DFT results

GaAlNP in Cm, (010) plane strained biaxially by -3%
functional: DFT (LDA)
hole eff. mass (directional harmonic avg.): 0.297 m₀
E_strained − E_unstrained: 19.11 meV per atom
average in-plane normal stress (+ tensile, − compressive): -6.653 GPa

SnBi₂Te₄ in I4̄m2
functional: PET-OMAD-S (machine-learned potential)
formation enthalpy: -0.13 eV per atom
measured: SnBi2Te4 (R-3m): formation enthalpy = -170.5 kJ/mol (298 K, EMF)

SiGe in Imm2, +1% biaxial strain in the (010) plane, other dimensions held
functional: vdW-DF2
hole eff. mass (directional harmonic avg.): 0.134 m₀

TiTaRuNi in F4̄3m, pressurized to 2 GPa
functional: optB86b-vdW
cell volume per atom: 14.4 Å3/atom

Hg₄SeSTe₂ in P4/mmm
functional: r2SCAN+rVV10
calculated VBM–CBM gap: 0.00 eV

Cs₂TiF₆ (cesium hexafluorotitanate) in P3̄m1, (0001) plane strained biaxially by -1.5%
functional: WC
cell volume per atom: 17.7 Å3/atom
measured: unstrained Cs2TiF6 (P-3m1): volume = 18.59 Å³/atom (295 K, diffraction)

TiGe in F4̄3m
functional: GW (G0W0@PBE)
calculated minimum direct energy gap: 0.411 eV

Ti₂CrPt in Fm3̄m
functional: LDA (VWN)
mean Fermi velocity ⟨vF⟩: 3.025 10⁵ m/s

LuZn3PAs2 in P-6m2, +0.5% uniaxial strain along [0001]
functional: PBEsol+U
cell volume per atom: 24.3 Å3/atom

WC-type NbN in P-6m2, -1.5% biaxial strain in the (0001) plane
functional: DFT (PBEsol)
unit cell dimension a: 2.890 Å
length of lattice vector c: 2.872 Å
D_calc: 8.546 g/cm³
avg. NN distance rNN: 2.201 Å
shortest bond length from Nb to its first coordination sphere: 2.201 Å
largest Nb–ligand distance in the first coordination shell: 2.201 Å
measured: unstrained NbN (B1 (NaCl), Fm-3m): density = 8.43 g/cm³; unstrained NbN (P-6m2): a = 2.94, c = 2.79 Å (diffraction)

Hf₃Zr₃SiC₂N₃ in Cm, (001) plane strained biaxially by +0.8%
functional: DFT (PBEsol)
largest C–ligand distance in the first coordination shell: 2.386 Å
strain perpendicular to the (001) plane: -0.576 %

Sr₂ZrTiO₆ in Fm3̄m
functional: DFT (PBE)
cell volume per atom: 13.4 Å3/atom

RuTiS4 in Cmmm
functional: PET-OMat-S (machine-learned potential)
polycrystalline shear modulus in the Voigt-Reuss-Hill approximation: 25.34 GPa
modulus of elasticity (Hill average): 69.75 GPa
Poisson's ratio (Voigt–Reuss–Hill average): 0.377
isotropic aggregate VP: 5.583 km/s
aggregate shear-wave velocity VS: 2.485 km/s
Debye temperature from elastic constants: 314.5 K

Sn₂SiC in P6̄m2
functional: DFT (LDA)
remark: doubtful: it relaxed to a cell whose proportions differ from the given one's by over 8%
cell volume per atom: 23.4 Å3/atom

CuNiSe₂ in P3m1, (0001) plane strained biaxially by +2%
functional: PET-OMat-S (machine-learned potential)
E_strained − E_unstrained: 6.749 meV per atom
average in-plane normal stress (+ tensile, − compressive): 2.833 GPa

SnO (tin monoxide), two-dimensional (2D) nanosheet, uniaxial strain εxx = -3%, x ∥ shortest lattice vector
functional: LDA (VWN)
hole eff. mass (directional harmonic avg.): 2.961 m₀

InGa6Sb7 in R3m, +2% uniaxial strain along [11-20]
functional: DFT (PBE)
cell volume per atom: 31.2 Å3/atom

HfO2 in Pca21, -1.2% biaxial strain in the (001) plane
functional: DFT (r2SCAN)
calculated VBM–CBM gap: 4.83 eV
measured: unstrained HfO2 (phase not stated): band gap = 6.0 eV

Ta₃Ru₂Al₃ in Pmm2
functional: DFT (PBE)
calculated VBM–CBM gap: 0.00 eV

Zn₃O₄ in Fd3̄m, (111) plane strained biaxially by -1.2%
functional: MACE-MPA-0 (machine-learned potential)
cell volume per atom: 10.9 Å3/atom

LiCuS in P6₃/mmc, (0001) plane strained biaxially by +2%
functional: DFT (PBE)
strain perpendicular to the (0001) plane: -1.867 %

MoCoNi2 in Pmmm
functional: rev-vdW-DF2
remark: not the ground state
net magnetization: 0.00 μB per atom

CuPt-ordered Ga₂PAs in R3m
functional: DFT (PBEsol)
cell volume per atom: 21.7 Å3/atom

RuAg in P6̄m2
functional: RPBE
electronic density of states near the Fermi level (within about 0.2 eV): 1.023 states/eV per atom
spin polarization near EF: -0.31 %
largest atomic spin magnetic moment: 1.166 μB

SrFePt in Imma, uniaxial strain ∥ [100]: +2.4%, transverse dimensions constant
functional: DFT (PBE)
net magnetization: 0.91 μB per atom

4H-zinc selenide in P6₃mc
functional: SevenNet-0 (machine-learned potential)
cell volume per atom: 23.7 Å3/atom
measured: ZnSe (F-43m): volume = 22.76 Å³/atom (diffraction)

Mo₂CuAl in P4/mmm
functional: DFT (PBE)
remark: doubtful: the cell is unstable against strain in DFT
elastic constant C11: 212.4 GPa
elastic constant C12: 255.5 GPa
elastic constant C13: 119.2 GPa
elastic constant C33: 280.5 GPa
elastic constant C44: 104.6 GPa

PbGe4Se3Te2 in R3m, +2.4% biaxial strain in the (0001) plane
functional: SevenNet-0 (machine-learned potential)
E_strained − E_unstrained: 6.642 meV per atom
average in-plane normal stress (+ tensile, − compressive): 1.631 GPa

CuAu-type PtNi, pressurized to 4 GPa
functional: WC
cell volume per atom: 12.7 Å3/atom

crednerite CuMnO₂, +0.75% strain applied along the [010] axis
functional: DFT (PBEsol)
net magnetization: 1.00 μB per atom

In₄SSe₂Te₃, two-dimensional (2D) nanosheet, at the lattice parameters of Sb₄SSe₂Te₃
functional: HSE06@PBE
remark: doubtful
valence band maximum below the vacuum level: 4.61 eV

Sn (tin) in Ia3̄
functional: GFN1-xTB (tight binding)
cell volume per atom: 30.0 Å3/atom
measured: Sn (I41/amd): volume = 27.06 Å³/atom (298 K, diffraction)